Calculated properties

Crystal & Space group & experiment & Method & Remark & Formation energy [eV/atom] \\
\hline
zinc gallate & Cmcm & - & DFT-PBEsol & - & -1.70 \\
Ca4SiGeO8 & F222 & - & r2SCAN+D3(BJ) & - & -3.09 \\
magnesium tungstate & P21/c & MgWO4 (P2/c): formation enthalpy -1517 kJ/mol (298 K, Kubaschewski's thermochemical tables) & GAM & - & -2.08 \\
Sr3CaS4 & P4/mmm & - & hybrid DFT (HSE06) & - & -2.29 \\
HfZr2Rh & P4/mmm & - & RPA@r2SCAN & - & -0.39 \\
TaOCl2Br & C2/m & - & DFT (r2SCAN) & doubtful: it includes the strain energy of another functional's geometry & -1.95 \\
Si4 Sr1 Y1 & I-4m2 & - & hybrid DFT (HSE06) & - & -0.45 \\
Sr2In2Si2PN5 & P1 & - & DFT (r2SCAN) & - & -0.78 \\
cinnabar (mercury sulfide) & P3221 & formation enthalpy -13.9 kcal/mol, or -0.301 eV/atom (cinnabar, 298 K) & DFT (LDA) & - & -0.25 \\
Si2 V1 W1 & P-6m2 & - & RPA@r2SCAN & - & -0.12 \\
Sr2ZrAlO6 & Fm-3m & - & DFT (LDA) & - & -3.34 \\
V4AlMo3 & Fmmm & - & SevenNet-0 (machine-learned potential) & - & -0.04 \\
MgScInZn & Pmmm & - & DFT-PBEsol & - & -0.31 \\
Cl4 Ga1 In2 Na1 & P2/m & - & DFT-PBEsol & - & -0.99 \\
Cd1 Mg2 O1 S2 & Cm & - & DFT-PBEsol & - & -1.41 \\
C3 Ge1 Sn2 & P3m1 & - & DFT (r2SCAN) & - & 0.64 \\
Ac1 La1 S3 Se1 Tl2 & Pm & - & optB86b-vdW & doubtful: it includes the strain energy of another functional's geometry & -1.59 \\
Mg7 O8 Zn1 & Pmmm & - & DFT (r2SCAN) & - & -2.86 \\
BaMg2AsBi & P3m1 & - & DFT (r2SCAN) & - & -0.94 \\
Br2 Cl1 Sc1 & C2/m & - & DFT (LDA) & doubtful: it includes the strain energy of another functional's geometry & -2.15 \\
N2 V1 Zn1 & R-3m & - & DFT (r2SCAN) & - & -0.50 \\
In1 Mg2 Na1 Se4 & I-42m & - & DFT (r2SCAN) & - & -1.22 \\
Li1 Ru2 W1 & Fm-3m & - & DFT (r2SCAN) & - & -0.06 \\
Ca1 In2 Pt4 Y1 & P-6m2 & - & N12 & - & -0.77 \\
B4 Ti1 Zr1 & P6/mmm & - & hybrid DFT (HSE06) & doubtful: it includes the strain energy of another functional's geometry & -1.11 \\
Hg2 S2 Te3 Zn3 & Imm2 & - & DFT (LDA) & - & -0.34 \\
Cu1 P1 S1 & Pnma & - & AM05 & - & -0.22 \\
Ag1 F6 Pt1 Rb1 & P312 & - & DFT (r2SCAN) & - & -1.89 \\
RhZn2In & I-4m2 & - & SCAN & - & -0.27 \\
Ni1 Sb1 Ta1 & P63/mmc & - & PET-OMat-S (machine-learned potential) & - & 0.00 \\
Li2InAlS4 & I-4 & - & DFT (LDA) & - & -1.21 \\
Ru2 V3 W1 & P4/mmm & - & DFT (LDA) & - & -0.20 \\